Computed values

compound, space group, system, functional, remark, result, experimental value
rhombohedral Pb₆Ge₃Si₅, R3m, -, mBEEF, -, calculated VBM–CBM gap 0.00 eV, -
monoclinic NiGe₂F₆, C2/m, -, hybrid DFT (HSE06), -, calculated VBM–CBM gap 4.71 eV, -
tetragonal Li₃SbO₄, I4/mmm, on the lattice of Li3UO4, hybrid DFT (HSE06), -, calculated VBM–CBM gap 3.03 eV, -
MoSi2-type Ti₂Pd, I4/mmm, +0.5% uniaxial strain along [001], DFT-PBEsol, -, average volume per atom 15.5 Å^3/atom, unstrained Ti2Pd (I4/mmm): volume 16.00 Å³/atom (diffraction)
wurtz-kesterite Ag₂FeSiS₄, -, spins 90° spiral, DFT-PBEsol, -, mean NN distance 2.244 Å, -
rhombohedral CaHfCl₆, R3̄, -, DFT-PBEsol, -, formation energy -2.08 eV per atom, -
orthorhombic Co₅Ga₃, Cmmm, -, rMS-RPBEl, doubtful: it includes the strain energy of another functional's geometry, formation energy -0.23 eV per atom, -
monoclinic C₁₄H₂₀CuF₁₂N₂O₂, P2/c, -, DD-RSH-CAM, -, calculated VBM–CBM gap 9.42 eV, -
ZrHf2SeS5, Cm, -, DFT (LDA), -, calculated VBM–CBM gap 0.75 eV, -
cubic AgCo₄MnSe₈, F4̄3m, -, PET-OMat-S (machine-learned potential), -, longitudinal wave velocity of the polycrystalline aggregate 4.276 km s⁻¹; isotropic aggregate VS 2.189 km s⁻¹; θD from elastic constants 272.4 K, -
tetragonal Ta₅Mn₄Ni, P4/mmm, +1% biaxial strain in the (001) plane, DFT (r2SCAN), -, (001) out-of-plane strain -0.923 %, -
tetragonal La₂Fe₂O₃S₂, I4/mmm, spins alternating (101) planes, DFT-PBEsol, -, magnetic moment per atom 0.00 μB/atom, -
monoclinic C₁₂H₁₂S₄, P2₁/c, at 4 GPa, DFT (LDA), -, effective mass of electrons 3.71 m_0, -
CsKSb3, Fmmm, -, hybrid DFT (HSE06), -, calculated VBM–CBM gap 0.29 eV, -
cubic VRu₇, Fm3̄m, -, hybrid DFT (HSE06), doubtful, density of states within about 0.2 eV of the Fermi energy 0.688 states/eV per atom, -
scheelite-type NaO4I, I41/a, -0.5% biaxial strain in the (001) plane, DFT (LDA), -, average volume per atom 12.9 Å^3/atom, unstrained NaO4I (I41/a): volume 14.18 Å³/atom (diffraction)